First-principles data

HSE run on rock-salt PbTe in Fm-3m finished: incompressibility = 42 GPa [measured: bulk modulus 40.1 GPa]
GGA-PBEsol run on crednerite (CuMnO2) finished: incompressibility = 123 GPa [measured: bulk modulus 116 GPa (monoclinic distorted delafossite, powder, synchrotron XRD in diamond anvil cell)]
evGW0 run on rhombohedral Tl3AsSe3 in R3m, after r2SCAN+rVV10 structural relaxation finished: calculated min. direct gap = 1.41 eV [measured: band gap 1.3 eV]
rVV10 run on CeTe3 in Cmcm finished: volume per atom = 32.8 A^3/atom [measured: CeTe3 (Ama2): volume 31.13 Å³/atom (diffraction)]
MS2 run on TiRh in P4/mmm finished: lattice constant a = 2.925 Å, cell length c = 3.417 Å [measured: a = 2.951, c = 3.354 Å (diffraction)]
BLYP run on m-GaTe (remark: it relaxed far from the starting structure; of the electrons alone, at long wavelengths) finished: refractive index (RI) = 2.22, optical birefringence = 1.09
revPBE+D3 run on cubic PbF2 in Fm-3m finished: single-crystal elastic constant C33 = 99.0 GPa, single-crystal elastic constant C44 = 19.6 GPa, single-crystal elastic constant C66 = 19.6 GPa [measured: C44 20.84 GPa (single crystal, single-crystal elastic measurement)]
rVV10 run on cubic Laves phase TaCo2 finished: lattice constant a = 6.763 Å [measured: a = 6.732 Å (MgCu2 type (C15))]
HSEsol run on Co2Si in Pnma (remark: in its own antiferromagnetic order) finished: net magnetization = 0.00 μB/atom
vdW-DF-cx run on Tb3Fe5O12 in Ia-3d finished: lattice constant a = 12.308 Å [measured: a = 12.436 Å (garnet, 298 K)]
vdW-DF3-opt2 run on cubic CaZrO3 finished: E_form = -3.34 eV/atom [measured: CaZrO3 (Pnma): formation enthalpy -1765.2 kJ/mol, or -3.6591 eV/atom (298 K)]
BEEF-vdW run on orthorhombic BiTaO4 in Pnna finished: lattice constant a = 5.768 Å, length of lattice vector b = 11.926 Å, cell length c = 5.057 Å [measured: a = 5.638, b = 11.773, c = 4.961 Å (diffraction, on the paper's own axes)]